Relaxed structures from a DFT study of interstitial W in PbSe (Fm-3m)

They can include metastable forms and reference structures, such as a clean host or a free molecule. Learned potentials proposed many of the starting structures, and made any amorphous part.

A periodic cell (Pb27Se27W, charge +1, atomic moments summing to 2.3 μB), relaxed in r2SCAN+rVV10:
55
Lattice="9.2109 0 -9.2109 0 9.2109 -9.2109 9.2109 9.2109 0" pbc="T T T"
Se 15.221 15.365 -15.478
Pb 12.135 9.199 -15.387
Se 9.183 9.189 -15.272
Pb 9.311 12.118 -15.33
Se 12.286 12.254 -15.31
Pb 18.282 15.293 -15.342
Pb 15.357 15.294 -12.42
Pb 9.234 9.134 -12.257
Se 6.22 9.194 -12.308
Pb 12.28 12.21 -12.254
Se 15.451 12.25 -12.334
Se 9.289 6.101 -12.201
Se 12.359 9.191 -12.249
Pb 6.154 12.12 -12.177
Se 9.329 12.205 -12.161
Se 12.376 15.324 -12.226
Pb 9.35 15.287 -12.138
Se 6.319 6.109 -9.528
Pb 6.095 9.205 -9.355
Pb 15.342 12.258 -9.362
Pb 12.231 9.194 -9.26
Pb 12.215 15.355 -9.271
Pb 9.212 6.075 -9.243
Se 12.335 6.149 -9.155
Se 3.107 9.231 -9.171
Se 15.386 9.216 -9.213
Pb 9.229 12.216 -9.207
Se 6.182 12.261 -9.208
Se 12.33 12.315 -9.16
Se 9.235 3.034 -9.1
Se 9.24 9.194 -9.133
Se 9.266 15.328 -9.116
Pb 5.466 6.562 -6.806
Se 6.022 3.047 -6.257
Pb 12.241 6.106 -6.189
Pb 15.249 9.143 -6.244
Pb 6.061 12.26 -6.22
Pb 9.102 9.203 -6.143
Se 12.277 9.208 -6.107
Se 6.163 9.324 -6.118
Pb 12.126 12.259 -6.14
Se 2.746 6.1 -5.962
Se 9.074 6.167 -6.041
Se 9.159 12.243 -6.04
W 7.081 4.955 -5.192
Se 6.24 6.179 -3.204
Pb 6.128 9.207 -3.175
Pb 3.034 6.071 -3.068
Pb 12.238 9.173 -3.117
Se 3.181 3.032 -3.046
Se 9.269 9.183 -3.008
Pb 9.228 12.225 -3.048
Pb 3.02 3.034 -0.044
Pb 6.088 6.111 -0.038
Pb 9.158 9.176 -0.036

A periodic cell (Pb27Se27W, charge +1, atomic moments summing to 2.5 μB), relaxed in r2SCAN+rVV10:
55
Lattice="9.2109 0 -9.2109 0 9.2109 -9.2109 9.2109 9.2109 0" pbc="T T T"
Pb 9.232 9.147 -18.331
Se 12.554 12.353 -15.523
Pb 9.234 6.208 -15.305
Se 9.168 9.237 -15.346
Pb 6.205 9.294 -15.328
Pb 12.354 15.415 -15.343
Se 15.335 15.493 -15.331
Pb 9.728 12.109 -14.919
Se 15.238 12.293 -12.363
Pb 9.2 3.116 -12.305
Pb 3.087 9.229 -12.257
Se 6.084 9.198 -12.311
Se 12.218 9.192 -12.319
Pb 15.369 9.223 -12.255
Pb 12.254 12.267 -12.312
Se 12.23 15.338 -12.314
Pb 6.104 6.16 -12.222
Se 9.159 6.189 -12.203
Pb 9.21 9.277 -12.214
Pb 9.203 15.387 -12.185
Se 9.008 12.332 -12.074
Pb 9.408 6.371 -9.379
Pb 15.182 12.154 -9.385
Se 6.087 12.195 -9.278
Se 12.18 12.28 -9.31
Se 9.171 2.908 -9.245
Pb 3.146 6.149 -9.223
Se 12.272 6.148 -9.245
Se 15.302 9.107 -9.227
Se 3.007 9.194 -9.238
Pb 6.134 9.171 -9.193
Se 9.145 9.173 -9.191
Pb 12.332 9.235 -9.184
Pb 3.139 12.297 -9.233
Pb 6.162 15.307 -9.164
Se 6.172 5.99 -9.126
Pb 9.209 12.32 -9.131
Se 9.168 15.304 -9.093
W 8.174 4.405 -7.562
Se 6.33 3.25 -6.222
Se 2.994 6.215 -6.168
Se 12.246 9.238 -6.174
Se 6.128 9.314 -6.17
Pb 6.258 12.376 -6.155
Pb 3.112 3.138 -6.136
Pb 3.163 9.268 -6.118
Pb 9.255 9.3 -6.072
Se 9.327 12.343 -6.103
Se 9.132 6.169 -6.006
Pb 5.994 6.32 -6.004
Se 2.972 3.079 -3.145
Pb 6.107 3.096 -3.059
Pb 3.103 6.162 -3.068
Se 9.153 9.239 -3.064
Se 6.099 6.17 -3.023

A periodic cell (Pb27Se27W, atomic moments summing to 1.9 μB), relaxed in r2SCAN+rVV10:
55
Lattice="9.2109 0 -9.2109 0 9.2109 -9.2109 9.2109 9.2109 0" pbc="T T T"
Se 9.232 9.182 -15.363
Pb 9.234 12.225 -15.407
Pb 15.35 18.322 -15.361
Se 12.492 12.365 -15.334
Se 15.227 15.074 -15.229
W 13.507 14.046 -13.503
Se 15.33 12.379 -12.479
Se 9.315 6.167 -12.32
Pb 9.191 9.199 -12.316
Se 12.318 9.25 -12.298
Se 6.154 9.283 -12.323
Se 9.167 12.308 -12.297
Se 12.215 15.621 -12.169
Pb 12.037 12.077 -12.059
Pb 6.339 6.317 -12.001
Se 6.182 12.229 -9.352
Se 12.324 6.168 -9.293
Se 9.239 3.066 -9.235
Pb 9.219 6.122 -9.23
Se 3.097 9.217 -9.216
Pb 6.154 9.178 -9.201
Se 9.23 9.196 -9.221
Pb 12.308 9.2 -9.201
Se 15.374 9.177 -9.234
Pb 15.394 12.224 -9.239
Pb 3.115 12.29 -9.192
Pb 9.219 12.262 -9.225
Se 12.301 12.297 -9.169
Pb 6.152 15.296 -9.186
Se 9.248 15.338 -9.242
Pb 9.235 18.4 -9.242
Pb 3.09 6.13 -9.126
Se 6.162 6.099 -9.075
Se 6.269 2.88 -6.265
Pb 11.991 6.298 -6.334
Pb 6.289 12.087 -6.302
Se 9.071 6.109 -6.158
Se 6.159 9.034 -6.162
Pb 3.076 9.217 -6.164
Pb 9.187 9.179 -6.168
Se 9.347 12.24 -6.173
Pb 9.174 15.299 -6.158
Pb 3.098 3.103 -6.125
Pb 6.065 6.027 -6.075
Se 2.966 6.206 -6.139
Se 12.32 9.266 -6.139
Pb 3.065 0.161 -3.08
Pb 6.109 3.105 -3.11
Se 3.063 3.169 -3.059
Pb 9.142 6.136 -3.097
Pb 3.092 6.156 -3.087
Pb 6.154 9.216 -3.085
Se 9.231 9.225 -3.09
Pb 9.188 12.294 -3.118
Se 6.165 6.21 -2.968

A periodic cell (Pb27Se27W, charge +4, atomic moments summing to 1.7 μB), relaxed in r2SCAN+rVV10 with forces of up to 0.14 eV/Å left:
55
Lattice="9.2109 0 -9.2109 0 9.2109 -9.2109 9.2109 9.2109 0" pbc="T T T"
Se 9.202 9.19 -15.352
Se 12.369 12.46 -15.292
Se 15.264 15.241 -15.267
W 13.859 13.8 -13.808
Se 12.398 15.233 -12.395
Se 9.288 6.112 -12.307
Se 12.312 9.116 -12.31
Pb 9.238 9.194 -12.291
Se 6.169 9.297 -12.274
Se 9.2 12.279 -12.289
Se 15.305 12.429 -12.343
Pb 12.037 11.959 -12.056
Pb 6.446 6.422 -11.999
Se 12.307 6.11 -9.298
Pb 6.165 3.034 -9.158
Se 9.224 3.064 -9.221
Pb 3.062 6.137 -9.191
Se 6.139 6.114 -9.16
Pb 9.225 6.125 -9.218
Se 3.091 9.193 -9.242
Pb 6.148 9.194 -9.207
Se 9.222 9.184 -9.221
Pb 12.288 9.191 -9.24
Se 15.355 9.196 -9.203
Se 6.155 12.277 -9.242
Pb 9.224 12.256 -9.219
Se 12.294 12.275 -9.21
Se 9.221 15.319 -9.222
Pb 9.222 18.408 -9.223
Pb 11.998 6.405 -6.443
Pb 6.392 11.958 -6.406
Pb 9.16 3.028 -6.165
Pb 0.04 6.134 -6.17
Se 3.049 6.196 -6.181
Pb 3.052 9.176 -6.181
Pb 9.201 9.193 -6.157
Se 12.275 9.303 -6.168
Se 9.231 12.274 -6.151
Pb 12.282 12.283 -6.163
Se 6.141 3.023 -6.143
Pb 6.13 6.114 -6.139
Se 9.144 6.112 -6.133
Se 6.133 9.121 -6.134
Pb 15.35 9.21 -6.147
Pb 0.075 3.031 -3.07
Se 3.09 3.02 -3.092
Pb 6.153 3.081 -3.08
Pb 3.1 6.111 -3.098
Pb 9.201 6.144 -3.06
Se 6.185 6.191 -3.057
Pb 6.176 9.179 -3.062
Se 9.241 9.194 -3.087
Pb 12.297 9.208 -3.09
Pb 3.065 3.029 -0.077
Pb 6.17 6.14 -0.041

A periodic cell (Pb64Se64W, charge +2, atomic moments summing to 1.7 μB), relaxed in r2SCAN+rVV10:
129
Lattice="-12.2813 0 12.2813 0 12.2813 12.2813 -12.2813 12.2813 0" pbc="T T T"
Pb -9.205 9.201 0.162
Se -6.12 6.107 3.019
Se -3.056 3.038 3.058
Pb -9.197 6.122 3.113
Pb -3.051 6.094 3.05
Se -9.221 9.198 3.14
Pb -6.14 9.185 3.118
Se -12.279 12.264 3.068
Pb -9.224 12.292 3.078
Pb -12.272 15.337 3.063
Se -6.122 2.993 6.121
Pb -9.2 3.111 6.136
Pb -12.25 6.131 6.141
Pb -6.121 6.096 6.125
Se -3.006 6.108 6.12
Se -12.312 9.197 6.145
Pb -3.137 9.187 6.133
Se -15.359 12.235 6.139
Pb -6.15 12.232 6.146
Pb -12.294 12.274 6.121
Se -9.21 12.288 6.146
Pb -15.333 15.313 6.112
Se -12.254 15.349 6.138
Pb -12.273 18.408 6.144
Se -9.153 6.143 6.155
Se -6.165 9.137 6.167
Pb -9.227 9.222 6.162
Pb -9.213 0.157 9.214
Se -9.209 3.126 9.209
Pb -6.14 3.11 9.198
Se -12.301 6.134 9.213
Pb -3.128 6.124 9.198
Pb -9.231 6.159 9.238
Se -6.159 6.154 9.156
Se -15.228 9.17 9.189
Pb -12.258 9.204 9.224
Se -9.184 9.206 9.231
Pb -6.152 9.225 9.236
Se -3.114 9.193 9.211
Pb -0.153 9.212 9.218
Pb -9.214 12.244 9.218
Pb -15.323 12.303 9.202
Se -12.291 12.278 9.203
Se -6.147 12.293 9.209
Pb -3.082 12.292 9.219
Se -18.452 12.361 9.205
Se -15.343 15.333 9.194
Pb -12.329 15.299 9.201
Se -9.197 15.286 9.199
Se -12.35 18.431 9.216
Pb -18.157 9.47 9.444
Pb -9.481 18.164 9.425
Pb -6.146 6.136 12.246
Se -12.276 3.066 12.276
Se -15.36 6.13 12.25
Pb -12.289 6.117 12.292
Se -9.209 6.146 12.305
Pb -15.332 9.19 12.312
Se -12.29 9.202 12.287
Pb -9.227 9.21 12.259
Se -6.154 9.196 12.322
Se -21.489 12.276 12.279
Pb -18.43 12.31 12.324
Se -15.353 12.262 12.272
Pb -12.298 12.288 12.288
Se -9.208 12.279 12.283
Pb -6.127 12.274 12.292
Se -3.07 12.266 12.277
Se -18.419 15.338 12.264
Pb -15.34 15.33 12.281
Se -12.272 15.347 12.271
Pb -9.2 15.311 12.322
Se -6.139 15.346 12.259
Pb -21.497 15.356 12.305
Se -15.357 18.409 12.254
Pb -12.329 18.42 12.328
Se -9.218 18.431 12.326
Pb -6.153 18.417 12.282
Pb -15.365 21.489 12.307
Se -12.282 21.483 12.281
Pb -12.282 24.553 12.275
Se -18.448 9.19 12.359
Se -18.388 18.379 15.246
Se -15.357 9.174 15.346
Pb -12.337 9.191 15.316
Se -9.208 9.19 15.326
Se -18.423 12.242 15.348
Pb -15.346 12.264 15.338
Pb -9.205 12.314 15.316
Pb -18.408 15.293 15.311
Se -15.338 15.32 15.339
Pb -12.284 15.329 15.336
Se -9.194 15.34 15.348
Pb -6.111 15.313 15.334
Pb -15.307 18.393 15.309
Pb -15.356 24.534 15.348
Se -12.249 6.128 15.362
Se -6.141 12.236 15.356
Se -12.276 12.263 15.351
Se -21.476 15.343 15.353
Pb -21.449 18.417 15.369
Se -12.252 18.411 15.356
Pb -18.445 21.437 15.36
Se -15.363 21.456 15.359
Pb -12.312 21.489 15.358
Pb -9.47 9.429 18.199
Pb -18.255 18.231 18.241
Se -12.348 9.198 18.431
Se -15.352 12.243 18.417
Pb -12.334 12.314 18.423
Se -9.21 12.315 18.43
Se -18.397 15.238 18.401
Pb -21.449 15.349 18.429
Pb -15.315 15.3 18.411
Se -12.259 15.338 18.418
Se -15.245 18.384 18.393
Pb -15.341 21.438 18.443
Pb -18.432 24.535 18.429
Se -21.271 18.504 18.517
Se -18.536 21.295 18.54
W -20.208 20.232 20.291
Se -18.518 18.518 21.325
Se -12.283 12.273 21.486
Pb -18.441 15.344 21.458
Se -15.35 15.339 21.477
Pb -12.306 15.35 21.498
Pb -15.337 18.425 21.456
Se -21.618 21.609 21.647
Pb -15.348 15.34 24.55

A periodic cell (Pb64Se64W), relaxed in r2SCAN+rVV10:
129
Lattice="-12.2813 0 12.2813 0 12.2813 12.2813 -12.2813 12.2813 0" pbc="T T T"
Pb -9.2 9.195 0.225
Se -6.113 6.115 3.009
Se -3.053 3.044 3.052
Pb -9.197 6.121 3.107
Pb -3.054 6.106 3.051
Pb -6.14 9.188 3.111
Se -12.282 12.275 3.07
Pb -9.221 12.308 3.088
Se -9.209 9.203 3.155
Se -6.125 3.014 6.121
Pb -9.202 3.103 6.132
Pb -6.14 6.117 6.137
Se -3.014 6.117 6.111
Pb -3.116 9.191 6.136
Se -15.355 12.249 6.14
Pb -12.288 12.276 6.139
Se -9.204 12.311 6.146
Pb -15.337 15.322 6.123
Se -12.26 15.361 6.143
Pb -12.254 6.146 6.152
Se -9.163 6.162 6.16
Se -12.322 9.205 6.167
Pb -9.221 9.216 6.188
Se -6.165 9.154 6.16
Pb -6.156 12.25 6.154
Pb -9.19 0.195 9.187
Se -9.215 3.122 9.217
Pb -6.134 3.101 9.197
Se -12.323 6.137 9.218
Pb -3.108 6.123 9.194
Pb -9.22 6.179 9.213
Se -6.163 6.16 9.161
Se -9.164 9.128 9.173
Se -15.154 9.175 9.191
Pb -12.241 9.197 9.226
Pb -6.189 9.218 9.215
Se -3.152 9.205 9.214
Pb -0.223 9.195 9.198
Pb -9.202 12.229 9.208
Pb -15.33 12.283 9.206
Se -12.305 12.293 9.214
Se -6.142 12.313 9.205
Pb -3.086 12.308 9.22
Se -18.45 12.366 9.21
Se -9.187 15.12 9.186
Se -15.334 15.33 9.196
Pb -12.285 15.324 9.201
Se -12.38 18.456 9.219
Pb -18.209 9.381 9.383
Pb -9.392 18.2 9.39
Pb -6.155 6.149 12.249
Pb -9.225 9.201 12.246
Se -12.283 3.068 12.284
Se -15.37 6.141 12.257
Pb -12.294 6.132 12.294
Se -9.218 6.136 12.318
Pb -15.343 9.197 12.297
Se -12.31 9.212 12.315
Se -6.161 9.208 12.319
Se -21.491 12.286 12.294
Pb -18.441 12.3 12.306
Se -15.355 12.264 12.276
Pb -12.29 12.286 12.29
Se -9.212 12.294 12.307
Pb -6.138 12.278 12.287
Se -3.068 12.276 12.283
Se -18.418 15.344 12.26
Pb -15.342 15.334 12.273
Pb -9.201 15.326 12.284
Pb -21.498 15.361 12.306
Se -12.274 15.357 12.274
Se -6.143 15.362 12.258
Se -15.353 18.411 12.26
Pb -12.31 18.437 12.306
Pb -15.379 21.491 12.311
Se -12.299 21.489 12.304
Pb -12.272 24.547 12.274
Se -18.465 9.2 12.367
Se -9.22 18.455 12.377
Se -9.188 9.169 15.163
Se -18.39 18.383 15.249
Se -15.336 9.184 15.338
Pb -12.3 9.195 15.343
Se -18.417 12.251 15.349
Pb -15.345 12.268 15.344
Pb -9.208 12.283 15.332
Se -21.473 15.345 15.345
Pb -18.415 15.31 15.315
Se -15.34 15.331 15.341
Pb -12.275 15.331 15.341
Se -9.196 15.326 15.333
Pb -6.125 15.323 15.333
Pb -15.319 18.406 15.316
Se -12.259 6.138 15.371
Se -6.14 12.248 15.356
Se -12.277 12.263 15.356
Pb -24.546 15.349 15.356
Pb -21.452 18.438 15.377
Se -12.263 18.407 15.352
Pb -18.45 21.442 15.38
Se -15.35 21.464 15.353
Pb -12.314 21.491 15.38
Pb -15.355 24.533 15.356
Pb -9.391 9.389 18.206
Pb -18.309 18.306 18.303
Se -15.348 12.257 18.416
Pb -12.309 12.298 18.438
Se -18.388 15.255 18.386
Pb -15.319 15.312 18.414
Se -12.264 15.341 18.417
Pb -21.454 15.38 18.446
Se -15.254 18.384 18.387
Pb -15.385 21.443 18.447
Pb -18.449 24.509 18.449
Se -12.372 9.196 18.468
Se -9.207 12.37 18.451
Pb -24.539 18.437 18.457
Se -21.308 18.547 18.545
Se -18.547 21.323 18.543
W -20.416 20.401 20.409
Se -18.55 18.546 21.3
Pb -15.383 18.439 21.449
Se -12.293 12.286 21.491
Se -15.346 15.348 21.471
Pb -18.449 15.38 21.451
Pb -12.31 15.36 21.497
Se -21.761 21.686 21.767
Pb -15.356 15.352 24.542
Pb -18.459 18.439 24.535

A periodic cell (Pb64Se64W, charge +1, atomic moments summing to 2.4 μB), relaxed in r2SCAN+rVV10:
129
Lattice="-12.2813 0 12.2813 0 12.2813 12.2813 -12.2813 12.2813 0" pbc="T T T"
Pb -9.208 9.205 0.085
Se -6.113 6.109 3.028
Se -3.05 3.045 3.058
Pb -9.187 6.132 3.106
Se -9.201 9.205 3.112
Pb -6.144 9.18 3.126
Se -12.276 12.269 3.072
Pb -9.216 12.283 3.074
Se -6.117 3.007 6.123
Pb -9.189 3.108 6.14
Pb -12.24 6.134 6.144
Pb -6.122 6.106 6.13
Se -3.019 6.112 6.119
Se -15.351 12.244 6.138
Pb -12.286 12.271 6.131
Se -9.201 12.287 6.147
Pb -15.329 15.317 6.119
Se -12.254 15.349 6.138
Pb -12.265 18.409 6.143
Se -9.159 6.158 6.152
Se -12.319 9.199 6.153
Pb -9.231 9.216 6.156
Se -6.171 9.156 6.177
Pb -3.122 9.184 6.15
Pb -6.145 12.23 6.153
Pb -9.205 0.108 9.21
Pb -12.282 3.072 9.214
Se -9.192 3.119 9.198
Pb -6.132 3.106 9.195
Se -12.291 6.146 9.208
Pb -3.099 6.135 9.194
Pb -9.215 6.161 9.221
Se -6.145 6.156 9.17
Se -15.272 9.194 9.205
Pb -12.252 9.204 9.214
Se -9.194 9.186 9.204
Pb -6.15 9.214 9.236
Se -3.103 9.208 9.209
Pb -0.078 9.204 9.213
Pb -9.198 12.241 9.209
Pb -15.316 12.305 9.203
Se -12.284 12.291 9.209
Se -6.138 12.287 9.211
Pb -3.068 12.284 9.221
Se -18.431 12.356 9.205
Se -9.17 15.232 9.179
Se -15.325 15.348 9.195
Pb -12.297 15.317 9.201
Se -12.345 18.45 9.207
Pb -18.221 9.438 9.445
Pb -9.445 18.153 9.453
Pb -6.14 6.139 12.247
Se -12.268 3.072 12.276
Se -15.349 6.13 12.255
Pb -12.278 6.126 12.284
Se -9.201 6.15 12.298
Pb -15.319 9.191 12.317
Se -12.281 9.21 12.289
Pb -9.207 9.208 12.258
Se -6.146 9.203 12.325
Se -21.489 12.288 12.291
Pb -18.429 12.308 12.318
Se -15.35 12.268 12.275
Pb -12.283 12.283 12.288
Se -9.203 12.293 12.293
Pb -6.127 12.274 12.292
Se -3.067 12.271 12.282
Se -18.407 15.347 12.264
Pb -15.333 15.333 12.275
Pb -9.194 15.319 12.304
Pb -21.488 15.356 12.29
Se -12.263 15.354 12.271
Se -6.129 15.351 12.262
Se -15.344 18.414 12.254
Pb -12.31 18.424 12.316
Pb -6.137 18.41 12.271
Pb -15.354 21.488 12.294
Se -12.285 21.493 12.293
Pb -12.275 24.556 12.278
Se -18.427 9.2 12.368
Se -9.199 18.452 12.352
Pb -15.328 6.103 15.333
Pb -12.312 9.19 15.324
Se -9.198 9.193 15.283
Se -18.413 12.249 15.349
Pb -15.336 12.259 15.343
Pb -9.197 12.305 15.321
Pb -24.541 15.339 15.347
Se -21.471 15.347 15.339
Pb -18.407 15.3 15.315
Se -15.332 15.325 15.34
Pb -12.267 15.332 15.34
Se -9.187 15.345 15.334
Pb -6.111 15.316 15.336
Se -18.381 18.386 15.263
Pb -15.302 18.398 15.31
Se -12.248 6.129 15.356
Se -15.344 9.179 15.352
Se -6.133 12.243 15.358
Se -12.267 12.267 15.357
Pb -21.457 18.424 15.353
Se -12.247 18.412 15.351
Pb -18.433 21.445 15.366
Se -15.349 21.464 15.358
Pb -12.288 21.486 15.36
Pb -15.348 24.535 15.353
Pb -9.443 9.438 18.228
Pb -18.248 18.238 18.255
Se -12.364 9.198 18.435
Se -15.339 12.25 18.42
Pb -12.313 12.306 18.432
Se -9.194 12.358 18.439
Pb -21.456 15.337 18.423
Se -18.391 15.255 18.4
Pb -15.307 15.302 18.416
Se -12.255 15.344 18.415
Se -15.254 18.386 18.39
Pb -15.361 21.444 18.44
Pb -18.427 24.536 18.433
Se -21.359 18.465 18.471
Se -18.52 21.323 18.526
W -20.209 20.116 20.208
Se -18.468 18.469 21.37
Se -12.285 12.286 21.494
Pb -18.415 15.338 21.465
Se -15.331 15.349 21.48
Pb -15.349 18.425 21.464
Se -21.585 21.627 21.599
Pb -15.339 15.341 24.549

A periodic cell (Pb64Se64W, charge +4, atomic moments summing to 1.7 μB), relaxed in r2SCAN+rVV10:
129
Lattice="-12.2813 0 12.2813 0 12.2813 12.2813 -12.2813 12.2813 0" pbc="T T T"
Pb -6.163 6.139 0.069
Pb -9.228 9.204 0.066
Pb -3.074 6.113 3.048
Pb -9.258 12.294 3.041
Se -3.094 3.063 3.065
Pb -0.029 3.062 3.057
Pb -9.243 6.13 3.12
Se -6.155 6.13 3.054
Se -9.239 9.213 3.055
Pb -6.159 9.212 3.113
Se -12.307 12.277 3.06
Pb -6.178 0.052 6.142
Se -6.163 3.037 6.136
Pb -3.078 3.043 6.112
Pb -6.149 6.123 6.122
Se -3.074 6.129 6.133
Pb -0.091 6.136 6.137
Se -9.203 6.16 6.149
Pb -15.314 9.197 6.143
Se -12.336 9.209 6.135
Pb -9.251 9.221 6.114
Pb -3.137 9.21 6.131
Pb -6.162 12.233 6.125
Se -15.393 12.261 6.143
Pb -12.331 12.29 6.109
Se -9.24 12.293 6.129
Pb -9.236 15.278 6.133
Se -12.288 15.363 6.14
Se -6.19 9.18 6.169
Pb -9.224 0.087 9.191
Se -9.233 3.075 9.206
Pb -6.155 3.121 9.216
Pb -15.287 6.148 9.2
Se -12.3 6.141 9.21
Pb -9.241 6.133 9.216
Pb -3.143 6.136 9.216
Se -6.169 6.165 9.183
Se -15.295 9.226 9.225
Pb -12.252 9.223 9.212
Se -9.206 9.207 9.186
Pb -6.14 9.227 9.225
Se -3.074 9.217 9.216
Pb -0.088 9.208 9.203
Pb -9.242 12.23 9.207
Pb -15.315 12.341 9.205
Se -12.283 12.271 9.198
Se -6.158 12.297 9.211
Pb -3.074 12.3 9.224
Se -18.425 12.357 9.22
Pb -12.362 15.293 9.204
Se -9.246 15.31 9.219
Pb -6.166 15.285 9.203
Se -15.384 15.367 9.2
Se -12.343 18.409 9.22
Pb -18.151 9.5 9.483
Pb -9.52 18.132 9.498
Pb -6.152 6.133 12.233
Pb -9.24 9.219 12.231
Se -12.303 3.069 12.274
Pb -9.254 3.053 12.291
Se -15.39 6.146 12.258
Pb -12.32 6.12 12.295
Se -9.233 6.139 12.281
Pb -15.317 9.21 12.34
Se -12.287 9.204 12.265
Se -6.156 9.213 12.317
Pb -3.075 9.228 12.298
Se -21.507 12.265 12.254
Pb -18.444 12.332 12.332
Se -15.376 12.277 12.272
Pb -12.322 12.293 12.287
Se -9.227 12.27 12.258
Pb -6.143 12.296 12.298
Se -3.09 12.279 12.276
Pb -0.027 12.279 12.271
Pb -15.364 15.334 12.29
Pb -9.24 15.291 12.333
Pb -3.093 15.346 12.276
Se -18.45 15.36 12.267
Se -12.302 15.351 12.273
Se -6.169 15.366 12.262
Se -15.381 18.425 12.264
Pb -12.359 18.415 12.334
Se -9.242 18.408 12.324
Se -12.284 21.485 12.263
Se -18.429 9.219 12.354
Pb -9.225 6.144 15.267
Pb -12.365 9.21 15.293
Se -9.248 9.222 15.279
Pb -6.17 9.201 15.293
Pb -15.365 12.288 15.327
Se -12.304 12.275 15.345
Pb -9.243 12.336 15.286
Pb -3.097 12.275 15.341
Pb -18.448 15.291 15.296
Se -15.378 15.347 15.349
Pb -12.323 15.332 15.33
Pb -6.148 15.326 15.327
Se -18.427 18.404 15.274
Pb -15.317 18.413 15.292
Pb -12.324 21.504 15.33
Se -12.278 6.143 15.369
Se -15.388 9.199 15.365
Se -18.451 12.262 15.361
Se -6.173 12.26 15.367
Se -21.51 15.367 15.363
Se -9.23 15.364 15.358
Se -12.285 18.421 15.36
Se -15.388 21.478 15.365
Pb -9.507 9.495 18.131
Pb -18.159 18.144 18.136
Se -12.372 9.216 18.407
Se -15.388 12.263 18.422
Pb -12.365 12.327 18.407
Se -9.249 12.35 18.399
Se -18.436 15.275 18.409
Pb -15.327 15.289 18.412
Se -12.294 15.358 18.421
Pb -9.25 15.395 18.402
Se -15.293 18.403 18.406
Pb -12.256 18.408 18.405
Se -21.41 18.523 18.504
Se -18.592 21.339 18.575
W -20.043 19.908 20.024
Se -18.521 18.525 21.394
Se -21.418 21.421 21.401
Se -12.28 12.265 21.477
Pb -12.323 15.335 21.499
Se -15.389 15.37 21.48

A periodic cell (Pb64Se64W, charge +3, atomic moments summing to 2.4 μB), relaxed in r2SCAN+rVV10 with forces of up to 0.14 eV/Å left:
129
Lattice="-12.2813 0 12.2813 0 12.2813 12.2813 -12.2813 12.2813 0" pbc="T T T"
Pb -6.134 6.135 0.011
Pb -9.216 9.217 0.116
Se -6.117 6.12 3.012
Se -3.05 3.051 3.057
Pb -9.201 6.13 3.119
Se -9.206 9.21 3.108
Pb -6.129 9.199 3.121
Se -12.27 12.273 3.064
Se -6.119 3.006 6.129
Pb -9.199 3.113 6.129
Pb -12.231 6.132 6.132
Se -9.14 6.145 6.148
Pb -6.109 6.108 6.117
Se -2.998 6.119 6.125
Pb -0.004 6.13 6.135
Pb -15.311 9.176 6.147
Se -12.293 9.202 6.143
Pb -9.22 9.222 6.14
Pb -3.112 9.198 6.133
Pb -6.133 12.236 6.135
Se -15.349 12.251 6.139
Pb -12.288 12.285 6.116
Se -9.195 12.295 6.14
Pb -15.322 15.323 6.112
Se -12.246 15.352 6.138
Se -6.146 9.151 6.159
Pb -9.212 0.117 9.213
Se -9.2 3.109 9.21
Pb -6.124 3.116 9.207
Pb -15.31 6.146 9.182
Se -12.284 6.143 9.207
Pb -9.215 6.147 9.224
Se -6.137 6.149 9.153
Pb -3.112 6.132 9.206
Se -15.29 9.212 9.218
Pb -12.235 9.218 9.216
Se -9.2 9.218 9.214
Pb -6.133 9.224 9.229
Se -3.094 9.213 9.215
Pb -0.106 9.216 9.216
Pb -9.212 12.241 9.213
Se -18.412 12.325 9.213
Pb -15.3 12.334 9.2
Se -12.265 12.274 9.202
Se -6.134 12.298 9.204
Pb -12.329 15.304 9.2
Se -9.202 15.311 9.212
Se -15.348 15.354 9.197
Se -12.315 18.419 9.213
Pb -18.142 9.463 9.469
Pb -9.464 18.149 9.469
Pb -6.131 6.136 12.241
Pb -9.214 9.218 12.244
Se -12.268 3.067 12.274
Se -15.353 6.138 12.253
Pb -12.288 6.122 12.291
Se -9.2 6.143 12.296
Se -18.414 9.211 12.335
Pb -15.301 9.202 12.338
Se -12.267 9.205 12.275
Se -6.135 9.204 12.306
Se -21.481 12.274 12.271
Pb -18.419 12.33 12.33
Se -15.345 12.272 12.271
Pb -12.292 12.293 12.288
Se -9.199 12.275 12.272
Pb -6.118 12.29 12.292
Se -3.061 12.274 12.274
Se -18.414 15.35 12.258
Pb -15.335 15.337 12.283
Pb -9.198 15.304 12.335
Pb -21.494 15.352 12.304
Se -12.267 15.351 12.273
Se -6.133 15.355 12.256
Se -15.345 18.418 12.258
Pb -12.325 18.422 12.326
Se -9.206 18.419 12.324
Pb -15.346 21.5 12.306
Se -12.267 21.488 12.275
Se -18.387 18.391 15.238
Pb -15.323 6.108 15.329
Pb -9.176 6.143 15.32
Pb -12.333 9.201 15.305
Se -9.21 9.21 15.308
Pb -21.498 12.301 15.345
Pb -15.334 12.281 15.333
Se -12.268 12.27 15.347
Pb -9.202 12.331 15.303
Pb -24.546 15.345 15.346
Pb -18.406 15.299 15.302
Se -15.335 15.337 15.343
Pb -12.278 15.334 15.336
Pb -6.108 15.322 15.329
Pb -15.299 18.409 15.304
Pb -18.422 21.458 15.323
Pb -12.3 21.497 15.348
Pb -15.346 24.544 15.345
Se -12.244 6.136 15.361
Se -15.353 9.192 15.36
Se -18.413 12.253 15.354
Se -6.135 12.251 15.359
Se -21.468 15.356 15.36
Se -9.189 15.353 15.357
Se -12.249 18.416 15.352
Se -15.352 21.469 15.361
Pb -9.461 9.459 18.153
Pb -18.192 18.198 18.202
Se -12.32 9.209 18.421
Se -15.346 12.254 18.418
Pb -12.327 12.326 18.414
Se -9.206 12.318 18.418
Se -18.387 15.234 18.398
Pb -21.456 15.321 18.424
Pb -15.294 15.299 18.41
Se -12.249 15.348 18.419
Se -15.222 18.39 18.397
Pb -18.42 24.558 18.422
Se -21.281 18.518 18.518
Se -18.52 21.289 18.534
W -20.156 20.149 20.166
Se -18.507 18.522 21.297
Pb -15.343 12.303 21.499
Se -12.263 12.272 21.483
Pb -18.417 15.325 21.464
Se -15.351 15.358 21.475
Pb -12.296 15.351 21.496
Se -21.54 21.563 21.555
Pb -12.279 12.279 24.558
Pb -15.344 15.347 24.55
